Calculated properties

crystal  symmetry  system  functional  remark  result  measured
CuFeBr2I2  P1  +2% biaxial strain in the (001) plane  r2SCAN meta-GGA  -  net spin moment 0.0 μB per atom  -
C₁₂H₈Br₂AuN₄  P-1  -  r²SCAN+D3(BJ)  -  crystallographic density Dx 2.777 g/cc; mean nearest-neighbour distance 1.287 Å; lattice constant a 7.188 Å; unit cell dimension b 7.301 Å; unit-cell edge length c 7.961 Å; average distance from the Au site to its 2 nearest neighbors 2.097 Å  -
PbB₂HfO₆  R-3  -  DFT-LDA  -  volume per atom 12 Å³/atom  -
Y₅ScSb₆  C2/m  +0.75% isotropic strain within the (001) plane  PET-OMat-S (machine-learned potential)  -  volume per atom 29 Å³/atom  -
Al₆Si₅  R-3c  uniaxial strain ∥ [0001]: +1%  DFT (PBEsol)  -  reciprocal of the direction-averaged inverse hole effective mass 0.338 mₑ; strain energy 0.820 meV/atom; σ_uniaxial (tensile > 0) 1.428 GPa  -
Mn2IrO4  P2/m  -  r2SCAN meta-GGA  -  lattice constant a 5.071 Å; unit cell dimension b 3.038 Å; unit-cell edge length c 5.367 Å; crystallographic density Dx 7.800 g/cc; mean nearest-neighbour distance 2.055 Å; cell angle beta (conventional cell) 109.5 degrees  -
ordered In₀.₂₅Ga₀.₇₅As₀.₂₅Sb₀.₇₅  Amm2  -  HSE06 hybrid DFT  -  calculated direct gap Eg,dir 0.531 eV  -
ordered InSe₀.₅S₀.₅  -  sheet  GLLB-SC  -  electron effective mass 0.24 mₑ  -
CO2  Pbcn  -  DFT-LDA  -  formation energy per atom -1.4 eV/atom  -
NaInPH  P6₃mc  -  TPSSh  -  calculated band-gap energy 2.2 eV  -
Nb₄W₂Ta₃  P-3m1  -  BEEF-vdW  -  formation energy per atom 0.0 eV/atom  -
Mn4GaC2As  P-6m2  at 1.5 GPa  DFT-LDA  -  near-Fermi-level density of states (DOS, window half-width ≈ 0.2 eV) 0.677 states/eV per atom; spin polarization ratio near the Fermi energy -21.45 %; largest local magnetic moment (spin contribution) 1.660 μB  -
Zr₂TaGe₆  C222  -  r2SCAN meta-GGA  -  volume per atom 17 Å³/atom  -
NdYIn₂Al₄  P4/mmm  -  DFT (PBEsol)  -  net spin moment 0.4 μB per atom  -
Hf5Al3  I4/mcm  -  DFT (PBEsol)  -  near-Fermi-level density of states (DOS, window half-width ≈ 0.4 eV) 0.997 states/eV per atom  -
BaAl₂HfO₆  I-42m  -  DFT (PBEsol)  -  volume per atom 11 Å³/atom  -
Zr₂Fe₃Ni  R-3m  -  rVV10  not the ground state  net spin moment 0.5 μB per atom  -
GeSb₄Se₇  P-3m1  -  SCAN+rVV10  -  volume per atom 26 Å³/atom  -
PtSnSe3  P-1  C2/m order  r²SCAN+rVV10  -  lattice constant a 3.746 Å; unit cell dimension b 8.017 Å; unit-cell edge length c 9.707 Å; crystallographic density Dx 6.816 g/cc; mean nearest-neighbour distance 2.487 Å  -
KHgH₃  Pm-3m  -  r2SCAN meta-GGA  -  volume per atom 14 Å³/atom  -
In₄Ga₂Te₃Se₃  P3m1  under 2 GPa  MACE-MPA-0+D3(BJ) (machine-learned potential)  -  volume per atom 29 Å³/atom  -
CaIn2Se4  P-42m  -  PET-OMat-S (machine-learned potential)  -  formation energy per atom -0.9 eV/atom  -
C₃₀H₃₆Br₂N₂O₄  P-1  under 0.5 GPa  r²SCAN+D3(BJ)  -  electron effective mass 3.65 mₑ  -
C₁₂H₁₄Cl₄N₄O₂Pt  P-1  under 1.5 GPa  r²SCAN+D3(BJ)  -  volume per atom 10 Å³/atom  C12H14Cl4N4O2Pt (P-1) at ambient pressure: volume 11.25 Å³/atom (173 K, diffraction)